At the DFT (PBE) level, rhombohedral ordered Mg0.5Zn0.5O (space group R3m, No. 160) (+2.4% uniaxial strain along [11-20]) shows a ⟨ε_⊥⟩ of -0.843 %.

At the DFT (r2SCAN) level, Ru3Pt (space group Pmm2) (+0.8% uniaxial strain along [010]) shows a cell volume per atom of 14.0 Å³/atom.

According to DFT (PBEsol), monoclinic Sn2Ge3SiN8 (space group C2/m, No. 12) (+1.6% uniaxial strain along [100], other dimensions held) has an average nearest-neighbor distance of 1.958 Å, a d_min(Si–first shell) of 1.951 Å and a longest Si bond length in the first coordination shell of 1.988 Å.

At the PET-MAD-S 1.6+D3(BJ) (machine-learned potential) level, rhombohedral ordered Sc0.5In0.5N (space group R-3m, No. 166) shows a lowest ω_opt(Γ) (< 0 if imaginary) of 160.4 cm^-1.

At the DFT (PBE) level, a two-dimensional structure of GaTeCl shows a conduction band minimum below the vacuum level of 4.39 eV.

According to PW91, orthorhombic GaSn4 (space group Ccce, No. 68) (remark: doubtful) has a DOS within ~0.2 eV of E_F of 0.549 states/eV per atom.

According to DFT (PBEsol), hexagonal LiHgC12 (space group P6/mmm, No. 191) (remark: doubtful: it relaxed to a cell whose proportions differ from the given one's by over 8%) has an enthalpy of formation of 0.01 eV per atom.

At the PET-OMAD-S (machine-learned potential) level, palladium shows a bulk modulus K of 206 GPa. As measured, it has a bulk modulus of 180.8 GPa (300 K).

According to r2SCAN+rVV10, CuAu-type In0.5Ga0.5As has a polycrystalline longitudinal sound velocity of 4.561 km s⁻¹, an aggregate shear-wave velocity V_S of 2.558 km s⁻¹ and a Debye temperature from elastic wave velocities of 289.0 K.

According to DFT (PBE), In2AlAs2Sb (space group I-4m2) (remark: without LO-TO splitting) has a highest-frequency Γ mode without LO–TO splitting of 316 cm^-1.

At the HSE06@PBE level, monoclinic gallium orthotantalate (space group C2, No. 5) shows a calculated min. direct gap of 5.468 eV.

At the rigid-ion Morse (force field) level, rhombohedral aluminium oxide (space group R-3, No. 148) (+1% uniaxial strain along [0001]) shows a cell volume per atom of 8.7 Å³/atom. In the lab, unstrained Al2O3 (R-3c) shows a volume of 8.50 Å³/atom (diffraction).

At the DFT (r2SCAN) level, CuSbS2 (space group R3m) shows a DOS within ~0.2 eV of E_F of 0.557 states/eV per atom and an average band velocity magnitude at E_F of 4.650 10⁵ m/s.

According to DFT (PBEsol), a two-dimensional structure of vanadium(IV) selenide (+3% uniaxial strain along a shortest lattice vector) has a magnetic moment of 0.24 Bohr magnetons per atom.

At the DFT (r2SCAN) level, monoclinic dilithium sulfate (-1.5% uniaxial strain along [010]) shows a cell volume per atom of 11.6 Å³/atom. Measurements on unstrained Li2SO4 (P21/c) find a volume of 11.70 Å³/atom (diffraction).

According to DFT (PBEsol), Ge3Pb2C3 (space group P3m1) has an enthalpy of formation of 0.85 eV per atom.